DFT results

crystal; symmetry; case; observed; theory; remark; formation energy per atom [eV atom⁻¹]
Ba2ZrPbO6; I4/m; -; -; DFT (PBEsol); -; -2.6
InSbSe2; I4/mcm; -; -; PET-OMAD-S (machine-learned potential); -; -0.1
HfCo4Al8; I4/mmm; -; -; DFT-LDA; doubtful: it includes the strain energy of another functional's geometry; -0.5
SrPbIr2O6; Pmn21; -; -; DFT (PBEsol); doubtful: it includes the strain energy of another functional's geometry; -1.3
MgSnSeTe; P-6m2; -; -; rev-vdW-DF2; -; -0.5
NiAs-type chromium antimonide; -; ferromagnetic configuration; CrSb (P63/mmc): formation enthalpy = -5.999 kJ/mol (powder, 298 K, high-temperature direct synthesis calorimetry); DFT (PBEsol); doubtful: it includes the strain energy of another functional's geometry; 0.2
Hg3Zn3TeS2Se3; P31m; -; -; DFT-LDA; -; -0.4
Pb2CGe; R3m; -; -; PET-MAD-S 1.6 (machine-learned potential); -; 1.0
ordered K0.5Na0.5TaSe3; P4/mmm; -; -; SevenNet-l3i5 (machine-learned potential); -; -0.7
PbSn4S5; I4/mmm; -; -; r2SCAN meta-GGA; -; -0.4
Ba2RuPbO6; P4/mmm; -; -; r2SCAN meta-GGA; -; -1.9
SmScFe4Si4; Pma2; -; -; DFT (PBE); -; -0.6